| crystal | space group | system | functional | remark | result | observed |
|---|---|---|---|---|---|---|
| (10-10)-oriented N$_3$Ti$_2$Zr surface | P-3m1 | film 10.6 angstroms in thickness | DFT-PBEsol | - | calculated VBM–CBM gap 0.00 eV | - |
| Mo3TlTe3 | P63/m | (0001) surface, 9.1 Å film | DFT-PBEsol | - | average nearest-neighbor distance ⟨d$_{NN}$⟩ 2.760 Å; geometric slab thickness excluding atomic radii 7.027 Å; minimum distance between any two atoms 2.420 Å | - |
| (111)-oriented Au surface | - | film 12.0 angstroms in thickness | EAM (force field) | - | γ$_{surf}$ 0.79 J/m2 | Au (Fm-3m): mean surface energy = 1.35 J/m² (solid-vapor) |
| alpha-Sn | Fd-3m | (111) surface, 7.5 Å film, hydrogen-capped | DFT-PBEsol | - | slab thickness between the outermost non-H nuclei 4.587 Å; minimum interatomic distance excluding H atoms 2.803 Å | - |
| In | P63/mmc | - | r²SCAN+rVV10 | doubtful | average Fermi velocity 11.15 10⁵ m/s | - |
| C$_2$HfSi | P3m1 | - | DFT-PBE | - | calculated largest gap near E$_F$ 0.904 eV; calculated energy gap between occupied and unoccupied states 0.904 eV | - |
| (010)-oriented AlMo$_3$ surface | Immm | film 4.4 angstroms in thickness | DFT (LDA) | - | density of states N(E) averaged over approximately E$_F$ ± 0.2 eV 1.168 states/eV per atom | - |
| niggliite (PtSn) | - | - | PET-OMat-S (machine-learned potential) | - | formation energy -0.58 eV per atom | formation enthalpy = -117 kJ/mol (NiAs type, 298 K) |
| Ge$_4$Pb$_3$SiSn$_8$ | P3m1 | - | DFT-PBEsol | - | formation energy 0.16 eV per atom | - |
| ordered PtGe$_{0.5}$Si$_{0.5}$ | Pm | antimony dopant on a germanium site (Sb$_{\mathrm{Ge}}$) (site 4 of 4), 1 of 8 replaced | DFT-r2SCAN | - | cell length a 8.347 Å; b 3.674 Å; length of lattice vector c 8.387 Å; average distance from the dopant site to its 8 nearest neighbors 2.781 Å; relative change in volume per atom 1.872 % | - |
| WSTe | R3m | As substituting for S, 1 in 12 | PBE+D3(BJ) | - | cell length a 3.344 Å; length of lattice vector c 19.07 Å; average distance from the dopant site to its 3 nearest neighbors 2.548 Å; relative change in volume per atom -0.203 % | - |
| Al$_3$As$_2$P | Imm2 | neutral aluminum vacancy (V$_{\mathrm{Al}}$) (next to 2 As and 2 P), 30 atoms/cell | DFT-PBE | - | average nearest-neighbor outward relaxation at the defect site -0.063 Å; maximum host-atom displacement Δr$_{max}$ 0.096 Å | - |
| (110)-oriented Al$_3$CuIrNi surface | P4mm | film 6.3 angstroms in thickness | BLYP | doubtful: it includes the strain energy of another functional's geometry | γ$_{surf}$ 1.00 J/m2 | - |
| (111)-oriented HgPt$_3$ surface | Pm-3m | film 11.5 angstroms in thickness | DFT-r2SCAN | - | density of states N(E) averaged over approximately E$_F$ ± 0.2 eV 0.956 states/eV per atom | - |
| (11-20)-oriented alpha-Ti surface | - | film 10.3 angstroms in thickness | DFT-r2SCAN | doubtful: it includes the strain energy of another functional's geometry | γ$_{surf}$ 2.03 J/m2 | Ti (P63/mmc): mean surface energy = 1.7 J/m² |
| delafossite PdCoO2 | R-3m | (11-20) surface, 4.3 Å film | DFT-PBE | - | work function 4.75 eV | PdCoO2 (R-3m): work function = 7.8 eV (single crystal, (0001) face, scanning tunnelling microscopy) |
| ordered PdGe$_{0.5}$Si$_{0.5}$ | Pmn2$_1$ | - | DFT-PBEsol | doubtful: it includes the strain energy of another functional's geometry | formation energy -0.55 eV per atom | - |
| IrO$_4$Ti | - | (100)-oriented slab, t$_{film}$ ≈ 10 Å, surface ∥ parent {110}_tet, Se replacing the outermost O | DFT-PBEsol | - | work function 5.76 eV | - |
| (110)-oriented HfS$_4$Sn surface | Imma | film 5.2 angstroms in thickness | PBE0@PBE | - | conduction band minimum below the vacuum level 4.09 eV | - |
| Pb6Zn2S3Se5 | Pm | neutral Se-on-S antisite (next to 3 Zn), 32-atom cell, from the pure elements | DFT-r2SCAN | - | formation enthalpy -0.07 eV | - |
| YB4 | P4/mbm | neutral Y vacancy, 40-atom cell | DFT-r2SCAN | - | density of states N(E) averaged over approximately E$_F$ ± 0.4 eV 0.128 states/eV per atom | - |
| ordered Ge$_{0.5}$Si$_{0.5}$O$_2$ | C222$_1$ | - | DFT-r2SCAN | - | cell length a 7.035 Å; b 7.046 Å; length of lattice vector c 6.940 Å; theoretical density 3.180 g/cm^3; average nearest-neighbor distance ⟨d$_{NN}$⟩ 1.641 Å; minimum distance between any two atoms 1.622 Å | - |
| rocksalt CaSe | Fm-3m | - | DFT-PBEsol | - | calculated VBM–CBM gap 1.88 eV | band gap = 3.85 eV (NaCl structure, 2 K, indirect, X-Gamma) |
| (100)-oriented CCsNS surface | Pnma | film 12.3 angstroms in thickness | DFT-PBEsol | doubtful: it includes the strain energy of another functional's geometry | γ$_{surf}$ 0.12 J/m2 | - |
| cubic perovskite CsF$_3$Mg | - | indium dopant on a magnesium site (In$_{\mathrm{Mg}}$), doped with 12.5% indium | DFT-r2SCAN | - | cell length a 4.241 Å; average distance from the dopant site to its 6 nearest neighbors 2.309 Å; relative change in volume per atom 4.037 % | - |
| In$_6$LaLi | P4/mmm | neutral indium vacancy (V$_{\mathrm{In}}$) (next to 8 In and 4 La), 32 atoms/cell | DFT-r2SCAN | - | density of states N(E) averaged over approximately E$_F$ ± 0.4 eV 0.455 states/eV per atom | - |
| lead-tin yellow type I (O$_4$Pb$_2$Sn) | P4$_2$/mbc | bismuth dopant on a tin site (Bi$_{\mathrm{Sn}}$), 1 of 4 replaced | DFT-PBEsol | doubtful | net spin magnetic moment per cell 0.333 Bohr magnetons; largest atomic spin magnetic moment 0.044 Bohr magnetons | - |
| (010)-oriented As$_2$Ga$_3$P surface | Imm2 | film 17.8 angstroms in thickness | DFT-PBEsol | - | average nearest-neighbor distance ⟨d$_{NN}$⟩ 2.384 Å; geometric slab thickness excluding atomic radii 16.27 Å; minimum distance between any two atoms 2.328 Å | - |
| Al$_2$Co$_2$Ga | P3m1 | - | DFT-PBEsol | - | formation energy -0.42 eV per atom | - |
| Br$_4$CdCl$_2$Ge | - | isolated sheet | DFT-r2SCAN | - | conduction band minimum below the vacuum level 5.20 eV | - |
| TiIrSi2 | Pmn21 | - | PET-OMat-S (machine-learned potential) | - | K$_0$ 175 GPa | - |
| InGaAlAs3 | P3m1 | Si substituting for Al, 25% Si | DFT-HSE06 | doubtful | net spin magnetic moment per cell 0.000 Bohr magnetons; largest atomic spin magnetic moment 0.000 Bohr magnetons | - |